{"compound": "In4BP2Sb3", "space_group": "C2", "method": "PET-OMat-S (machine-learned potential)", "formation energy [eV/atom]": 0.32}
{"compound": "HfCuSi2", "space_group": "P4/nmm, tetragonal", "method": "GGA-PBEsol", "density of states within about 0.2 eV of the Fermi level [states/eV per atom]": 0.394, "shear modulus (Hill average) [GPa]": 97.03, "Young's modulus (Hill average) [GPa]": 238.5, "elastic constant C11 [GPa]": 255.5, "elastic constant C12 [GPa]": 106.2, "elastic constant C13 [GPa]": 99.10}
{"compound": "TiPt8", "space_group": "I4/mmm", "system": "-0.5% uniaxial strain along [001]", "method": "r²SCAN", "lattice constant a [Å]": 8.376, "lattice constant c [Å]": 3.896, "density [g/cm³]": 19.54, "mean distance to the nearest neighbour [Å]": 2.733, "shortest distance from Ti to its first shell of neighbours [Å]": 2.733, "longest distance from Ti to its first shell of neighbours [Å]": 2.758, "experiment": "unstrained TiPt8 (I4/mmm): a = 8.312, c = 3.897 Å (diffraction)"}
{"compound": "LaCdIn2Al4", "space_group": "P4/mmm, tetragonal", "method": "MS2", "density of states within about 0.2 eV of the Fermi level [states/eV per atom]": 0.338}
{"compound": "LaAgIn5", "space_group": "P4/mmm, tetragonal", "method": "SevenNet-0 (machine-learned potential)", "shear modulus (Hill average) [GPa]": 12.33, "Young's modulus (Hill average) [GPa]": 33.90, "elastic constant C11 [GPa]": 57.79, "elastic constant C12 [GPa]": 37.41, "elastic constant C13 [GPa]": 39.80, "elastic constant C33 [GPa]": 56.82}
{"compound": "SrHg2Ga2", "space_group": "P4/nmm", "system": "+2% biaxial strain in the (110) plane, other dimensions held", "method": "BEEF-vdW", "calculated band gap [eV]": 0.00}
{"compound": "InAg2Sn4", "space_group": "C2/m", "method": "r²SCAN", "density of states within about 0.2 eV of the Fermi level [states/eV per atom]": 0.443}
{"compound": "OsGa2", "space_group": "Fddd", "method": "PET-OMAD-S (machine-learned potential)", "bulk modulus [GPa]": 181}
{"compound": "strontium aluminum niobate (Sr2AlNbO6)", "space_group": "Fm-3m, cubic", "system": "-3% (001) biaxial strain", "method": "M06-2X", "calculated smallest direct gap [eV]": 7.904}
{"compound": "3R-copper indium oxide", "system": "under +1.12% shear between [0001] and [11-20]", "method": "B3PW91", "calculated band gap [eV]": 2.08}
{"compound": "ordered V3Te0.5Se0.5", "space_group": "P3, trigonal", "method": "GGA-PBEsol", "formation energy [eV/atom]": -0.27}
{"compound": "Cr4AgZnTe8", "space_group": "F-43m, cubic", "method": "r2SCAN+rVV10", "magnetic moment [μB/atom]": 0.82}